Computed values

1. triclinic AgAuHg2S2 in P-1: MACE-MPA-0 (machine-learned potential) volume 26.3 Å³ per atom
2. tetragonal Mg2GeSiAs4 in I-4: PBEsol volume 24.0 Å³ per atom
3. FeSi2 in P4/mmm: PBEsol volume 12.2 Å³ per atom [measured: volume = 12.47 Å³/atom (diffraction)]
4. tetragonal MgNi2Ga in P4/mmm: MACE-MPA-0 (machine-learned potential) volume 13.2 Å³ per atom
5. tetragonal Pt10PbGeP2 in I4/mmm: r²SCAN volume 15.9 Å³ per atom
6. triclinic Sr2CuAu3Sn4 in P1: PBEsol volume 24.0 Å³ per atom
7. rhombohedral Zr2V3Ir in R-3m: HSEsol volume 16.0 Å³ per atom
8. monoclinic Mg4WTe3O16 in C2: PBEsol volume 11.1 Å³ per atom
9. monoclinic Pb2CN2Br2 in C2/m: SG4 volume 22.6 Å³ per atom
10. wurtsalt ZnZrN2 in P3m1: HSE06 volume 12.2 Å³ per atom
11. orthorhombic BaCaTi2O6 in Pmm2: r2SCAN+rVV10 volume 12.1 Å³ per atom
12. BaCa2Zn2Ga2 in R-3m: PBEsol volume 26.0 Å³ per atom
13. hexagonal MgLaPd in P-62m: PBEsol volume 23.1 Å³ per atom
14. monoclinic Sc3Se2S2 in C2/m: PBEsol volume 20.3 Å³ per atom
15. triclinic Al3In3PAs5 in P1: r²SCAN volume 25.0 Å³ per atom
16. orthorhombic Ca3Zn9InGa2 in Fmm2: PBEsol volume 19.0 Å³ per atom
17. ScSbSe3 in R3m: rev-vdW-DF2 volume 25.5 Å³ per atom
18. trigonal In3AlSb4 in P3m1: PBEsol volume 33.2 Å³ per atom
19. tetragonal Pt5Ni4 in I4/mmm: r²SCAN volume 13.4 Å³ per atom
20. monoclinic LaYS3 in P2_1/m: PET-OMAD-S (machine-learned potential) volume 24.6 Å³ per atom
21. HfZrV2C3N in P2/m: r²SCAN volume 10.6 Å³ per atom
22. rhombohedral In5AsSb4 in R-3m: PET-OMAD-S (machine-learned potential) volume 26.4 Å³ per atom
23. monoclinic In2AsPS2 in Pm: PBEsol volume 20.7 Å³ per atom
24. tetragonal SrCaCuSb in I-4m2: LDA volume 25.6 Å³ per atom
25. orthorhombic ZrNiSi2 in Cmcm: PBEsol volume 14.3 Å³ per atom
26. monoclinic As2O3 in P2_1: rVV10 volume 16.5 Å³ per atom [measured: As2O3 (P21/c): volume = 15.41 Å³/atom (diffraction)]
27. monoclinic Zr2MoO6 in C2/m: PBEsol volume 11.1 Å³ per atom
28. orthorhombic TiNbNi in Ima2: r²SCAN volume 15.0 Å³ per atom
29. triclinic CoIr3Sb4P4 in P1: HSE06 volume 17.8 Å³ per atom
30. monoclinic Pd2Au in C2/c: r²SCAN volume 15.9 Å³ per atom
31. tetragonal Li4Ba4Bi3Sb in I4mm: SevenNet-0 (machine-learned potential) volume 32.1 Å³ per atom
32. trigonal CdHg5Se6 in P31m: Stillinger-Weber (force field) volume 28.1 Å³ per atom